Pd2Fe7 (P-31m, trigonal), lattice fixed to that of Co2Fe7; TM; net spin moment: 0.69 μB per atom
L10 CoPt (P4/mmm, tetragonal), -2% strain applied along the [001] axis; TM; net spin moment: 1.14 μB per atom [lab value: unstrained CoPt (P4/mmm): net moment = 1.2 μB/atom]
Zr2VAl3 (R-3m, rhombohedral), +2.4% strain applied along the [0001] axis; TM; net spin moment: 0.14 μB per atom
VPSe (Immm, orthorhombic); HSE06; net spin moment: 0.30 μB per atom
FeF4 (Cmmm, orthorhombic), -0.75% strain applied along the [100] axis; r2SCAN (remark: not the ground state); net spin moment: 0.00 μB per atom
L10 NiPd (P4/mmm); TPSS; net spin moment: 0.53 μB per atom
FeSb2 (I4/mcm, tetragonal); HISS; net spin moment: 0.97 μB per atom
CeZrPd2Sb2 (C2/m, monoclinic), -3% strain applied along the [11-20] axis; r2SCAN; net spin moment: 0.00 μB per atom
Cr2RuIr5 (I4/mmm, tetragonal); PBEsol; net spin moment: 0.24 μB per atom
PdNi2In (P4/mmm, tetragonal); BLYP; net spin moment: 0.16 μB per atom
Ni2GeO4 (Fd-3m, cubic), +1% (001) biaxial strain; r2SCAN; net spin moment: 0.57 μB per atom
FeNbF6 (Fm-3m, cubic), (001) plane strained biaxially by +1%, remaining dimensions unchanged; MVS; net spin moment: 0.38 μB per atom
Sr2Mn2OTe2F2 (I4/mmm); HSE06; net spin moment: 0.00 μB per atom
eta-Mn3N2 (I4/mmm, tetragonal), -0.8% strain applied along the [001] axis; PBEsol; net spin moment: 0.00 μB per atom
NbCoSi (F-43m, cubic), lattice fixed to that of VCoSi; AM05; net spin moment: 0.00 μB per atom
NbRhSb (F-43m, cubic); HSE06; net spin moment: 0.33 μB per atom
Gd2In (P63/mmc, hexagonal); HISS; net spin moment: 5.06 μB per atom
LaMnNbO6 (P312, trigonal); PBEsol; net spin moment: 0.33 μB per atom
D03 Fe3Ge; r2SCAN+SOC; net spin moment: 1.80 μB per atom [lab value: saturation moment per atom = 1.323 μB (saturation magnetisation)]
Mn2Al2Ge (P-3m1, trigonal); LDA; net spin moment: 0.75 μB per atom
CuSeO3 (P-1), at 8 GPa; rVV10 (remark: not the ground state); net spin moment: 0.20 μB per atom [lab value: CuSeO3 (Pnma) at ambient pressure: saturation moment per atom = 0.16 μB (powder, SQUID magnetometry in 1 T)]
ZrMo3S6Te2 (P3m1, trigonal); rVV10; net spin moment: 0.01 μB per atom
FeGe2 (I4/mcm, tetragonal); PBEsol; net spin moment: 0.35 μB per atom
Co3Si (Pm-3m, cubic); SCAN; net spin moment: 1.15 μB per atom